Calculated properties

r2SCAN meta-GGA gives CuAl2-type In2Cu in I4/mcm a cell volume per atom of 19.6 Å³/atom.
DFT (PBEsol) gives a neutral Ni vacancy defect in NiAu4Cu2 in I4/mmm (28-atom supercell) (remark: doubtful: the average over energy may be far from the value at the Fermi level itself, and can even change the other way) a near-Fermi-level density of states (DOS, window half-width ≈ 0.4 eV) of 0.430 states/eV per atom.
r2SCAN+SOC gives a neutral Se vacancy defect in ordered YTe0.5Se0.5 in P4mm (32-atom supercell, elemental reference states) (remark: doubtful: it includes the strain energy of another functional's geometry) an E_f of 4.26 eV.
r2SCAN meta-GGA gives Sn-site Pb in TiNbZnSn in Pmmm (substituted fraction x = 1/8) a substitution energy E_sub of 0.83 eV.
HSE06 hybrid DFT gives a neutral S vacancy defect in a sheet of PtS2 (36-atom supercell) a calculated widest band gap in the vicinity of the Fermi level of 1.481 eV and a calculated E_LUMO − E_HOMO of 1.481 eV.
r2SCAN meta-GGA predicts that S-site B in NbS in P3m1 (substituted fraction x = 1/18) has a near-Fermi-level density of states (DOS, window half-width ≈ 0.4 eV) of 0.543 states/eV per atom.
r2SCAN meta-GGA gives a (100) slab of MgTaRh2 in I4/mmm (6.3 Å slab) a γ_surf of 2.10 J/m^2.
B3LYP gives In-site Ga (site 1 of 3) in In6AlSb7 in I-4m2 (substituted fraction x = 1/12) a calculated widest band gap in the vicinity of the Fermi level of 0.609 eV and a calculated E_LUMO − E_HOMO of 0.609 eV.
SevenNet-0 (machine-learned potential) gives a neutral interstitial N atom in YbGa2Al2 in I4/mmm (25-atom supercell, elemental reference states) an E_f of -0.49 eV.
DFT (PBEsol) predicts that a (100) slab of Co2PtNi4 in Imm2 (6.3 Å slab) has an electron work function of 4.65 eV.
DFT-LDA predicts that Zn substituting for Cu in Sc4ZrCu in P4/mmm (1 in 4) has a near-Fermi-level density of states (DOS, window half-width ≈ 0.4 eV) of 1.401 states/eV per atom.
r2SCAN+rVV10 predicts that a (100) slab of BaCaSi in Pnma (8.4 Å slab) has an electron work function of 3.62 eV.
HISS predicts that a (100)-oriented slab of MgHf2Ni2 (ca. 7 Å thick, in the ordered crystal's own setting, outermost Hf sites occupied by Sc) has a near-Fermi-level density of states (DOS, window half-width ≈ 0.2 eV) of 0.523 states/eV per atom.
r2SCAN meta-GGA gives NiCu in R-3m a cell volume per atom of 10.9 Å³/atom.
r2SCAN meta-GGA gives Ag substituting for Pd (13-fold site) in Pd3B in Pnma (1 in 24) an a of 5.486 angstrom, a length of lattice vector b of 7.642 angstrom, a unit cell dimension c of 4.878 angstrom, a ⟨dNN⟩ (dopant site, 2-fold coordination) of 2.425 angstrom and a ΔV_atom/V_atom of 0.567 %.
r2SCAN meta-GGA predicts that Hf substituting for Mo in NbMo2Si6 in C222 (1 in 8) has an a of 4.716 angstrom, a length of lattice vector b of 8.118 angstrom, a unit cell dimension c of 6.541 angstrom, a ⟨dNN⟩ (dopant site, 10-fold coordination) of 2.698 angstrom and a ΔV_atom/V_atom of 1.578 %.
HSE06 hybrid DFT predicts that a (100) slab of Zn2NBr in Pna21 (15.5 Å slab) has an ionisation energy of 6.33 eV.
r2SCAN+D3(BJ) predicts that VOF3 in P21/c has an a of 5.530 angstrom, a length of lattice vector b of 5.062 angstrom, a unit cell dimension c of 9.292 angstrom, a density of 3.165 g/cm^3, a mean NN distance of 1.703 angstrom and a cell angle beta (conventional cell) of 90.97 deg. When it is measured, a = 5.569, b = 5.007, c = 9.341 Å (single crystal, single-crystal X-ray diffraction, on the paper's own axes). When VOF3 (phase not stated) is measured, the density is 2.459 g/cm³ (293 K, pycnometry).
r2SCAN meta-GGA predicts that CaMgTi2O6 in Pmn21 has a formation energy of -3.33 eV atom⁻¹.
DFT (PBEsol) gives a (110) slab of GeSi2 in I41/amd (8.3 Å thick hydrogen-passivated film) an ionisation energy of 5.00 eV.
DFT (PBEsol) gives a (010) slab of orthorhombic Cu2GeSe3 in Imm2 (5.8 Å slab) a near-Fermi-level density of states (DOS, window half-width ≈ 0.2 eV) of 0.255 states/eV per atom.
DFT (PBEsol) predicts that a (100) slab of Hf3Al2 in P42/mnm (3.7 Å slab) has a near-Fermi-level density of states (DOS, window half-width ≈ 0.2 eV) of 1.401 states/eV per atom.
MACE-MPA-0 (machine-learned potential) predicts that In5Ge in Cmmm has a cell volume per atom of 26.0 Å³/atom.
r2SCAN meta-GGA gives a (11-20) slab of PrTlTe2 in R-3m (4.5 Å slab) a γ_surf of 0.35 J/m^2.